Simulation summary

compound & symmetry & system & method & remark & result & measured \\
\hline
antifluorite potassium telluride & - & [001], [110] shear strain component = +2.25% & r2SCAN+D3(BJ) & - & mean electron mass 0.31 electron masses & - \\
In$_2$YAlN$_4$ & #156 & - & LDA & - & mean electron mass 0.15 electron masses & - \\
InAl$_5$N$_5$P & #156 & - & PET-OMAD-S (machine-learned potential) & - & lowest optical phonon at the zone centre (negative if imaginary) -25.78 cm⁻¹ & - \\
epsilon-molybdenum(VI) oxide & - & -0.8% axial strain in the [010] direction & rVV10 & - & theoretical band gap 1.91 eV & unstrained MoO3 (Pnma): band gap = 2.8 eV (powder, diffuse reflectance) \\
WMoS$_2$Se$_2$ & #187 & +3% equibiaxial strain in (0001) & rev-vdW-DF2 & - & energy relative to the unstrained cell 25.39 meV/atom; mean in-plane stress, positive in tension 6.638 GPa & - \\
CsRbFCl & #123 & - & PET-MAD-S 1.6 (machine-learned potential) & without LO-TO splitting & top optical phonon 174 cm⁻¹ & - \\
CrSi$_2$ (chromium disilicide) & #139 & - & PBEsol & - & energy of formation -0.48 eV per atom & CrSi2 (hexagonal, P6222): formation enthalpy = -100.5 kJ/mol (298 K) \\
SiGe$_5$N$_8$ & #6 & - & PBE & - & shortest distance from N to its first shell of neighbours 1.747 Å; longest distance from N to its first shell of neighbours 1.888 Å & - \\
CuNbO$_3$ & #167 & - & WC & - & hole mass (harmonic mean over directions) 2.404 m_e; highest zone-centre vibration of the computed cell 794.7 cm⁻¹ & - \\
CdZnO2 & P3m1 & +0.5% biaxial strain in the (0001) plane & MACE-MPA-0 (machine-learned potential) & - & volume 14.7 Å³ per atom & - \\
Li2NiV3O8 & P31c & - & r²SCAN & - & net moment 0.00 μB per atom & - \\
Mg$_4$GeSiO$_8$ & #156 & - & MS2 & - & theoretical smallest direct gap 4.421 eV & - \\
ZrTi9Ge6 & Amm2 & +1.6% biaxial strain in the (010) plane & PW91 & - & density of states within about 0.4 eV of the Fermi level 0.755 states/eV per atom & - \\
fluorite-type SiO2 & Fm-3m & - & HSE06@PBE & - & theoretical band gap 3.29 eV & SiO2 (quartz, P3121): band gap = 9.0 eV (approximate) \\
ScInN$_2$ & #12 & +0.8% axial strain in the [001] direction & PBE & - & energy relative to the unstrained cell 0.569 meV/atom; uniaxial stress, positive in tension 1.986 GPa & - \\
δ-NiIn & #221 & - & LDA & doubtful: it includes the strain energy of another functional's geometry & energy of formation -0.07 eV per atom & NiIn (P6/mmm): formation enthalpy = -47.3 kJ/mol (at 298 K) \\